DFT results

| Formula | Symmetry | Method | Result | measured |
|---|---|---|---|---|
| orthorhombic CaO3Zr | - | DFT (LDA) | unit-cell edge length a 5.698 angstrom; cell parameter along the b axis 7.894 angstrom; unit cell dimension c 5.493 angstrom | a = 4.02 Å (perovskite, pseudocubic cell, on the paper's own axes) |
| K2B4O7 | P-1 | DFT (PBEsol) | unit-cell edge length a 6.487 angstrom; cell parameter along the b axis 9.640 angstrom; unit cell dimension c 10.407 angstrom; unit cell angle ∠(b, c) 89.35 deg; lattice parameter β 77.41 deg; unit-cell parameter γ 78.84 deg | - |
| C14 Mn2Sc | - | rVV10 | unit-cell edge length a 4.894 angstrom; unit cell dimension c 8.153 angstrom | a = 5.03, c = 8.19 Å (MgZn2 type (C14)) |
| Br2Zn | I41/acd, No. 142 | DFT (PBEsol) | unit-cell edge length a 11.851 angstrom; unit cell dimension c 21.235 angstrom | a = 11.434, c = 21.8 Å |
| Heusler AlCo2Ti | Fm-3m, No. 225 | vdW-DF2 | unit-cell edge length a 5.924 angstrom | a = 5.847 Å |
| Ba3Dy2P4S16 | Pbcn | vdW-DF-cx | unit-cell edge length a 18.926 angstrom; cell parameter along the b axis 10.178 angstrom; unit cell dimension c 12.525 angstrom | a = 19.112, b = 10.265, c = 12.602 Å (293 K, diffraction, on the paper's own axes) |
| Al6Ca4O16W | I-43m, No. 217 | vdW-DF-cx | unit-cell edge length a 9.384 angstrom | a = 9.29 Å (diffraction) |
| P-phase NaNbO3 | Pbcm, No. 57 | AM05 | unit-cell edge length a 5.522 angstrom; cell parameter along the b axis 5.589 angstrom; unit cell dimension c 15.510 angstrom | a = 5.514, b = 5.562, c = 15.55 Å (diffraction, on the paper's own axes) |
| CrS | C2/c, No. 15 | r²SCANh | unit-cell edge length a 3.898 angstrom; cell parameter along the b axis 5.901 angstrom; unit cell dimension c 6.150 angstrom; lattice parameter β 103.06 deg | - |
| C15 LaRh2 | Fd-3m, No. 227 | LAK | unit-cell edge length a 7.809 angstrom | a = 7.646 Å (C15, X-ray diffraction) |
| CdSb | Pbca, No. 61 | MS2 | unit-cell edge length a 6.438 angstrom; cell parameter along the b axis 8.253 angstrom; unit cell dimension c 8.581 angstrom | a = 6.47 Å (300 K, on the paper's own axes) |
| zinc blende SZn | F-43m, No. 216 | rVV10 | unit-cell edge length a 5.458 angstrom | a = 5.412 Å (3C) |
| MnP-type CoP | - | B3LYP | unit-cell edge length a 5.112 angstrom; cell parameter along the b axis 3.288 angstrom; unit cell dimension c 5.595 angstrom | a = 5.6 Å (oP8, on the paper's own axes) |
| C15 ZrCo2 | Fd-3m | RPBE | unit-cell edge length a 6.972 angstrom | a = 6.929 Å (C15) |
| orthorhombic BaBr2 | Pnma, No. 62 | rVV10 | unit-cell edge length a 8.286 angstrom; cell parameter along the b axis 4.967 angstrom; unit cell dimension c 10.008 angstrom | a = 8.276, b = 4.956, c = 9.919 Å (diffraction, on the paper's own axes) |
| La2O6S | C2/c, No. 15 | PBE0 | unit-cell edge length a 14.398 angstrom; cell parameter along the b axis 4.287 angstrom; unit cell dimension c 8.389 angstrom; lattice parameter β 107.09 deg | a = 14.349, b = 4.285, c = 8.386 Å (powder, neutron and X-ray diffraction, on the paper's own axes) |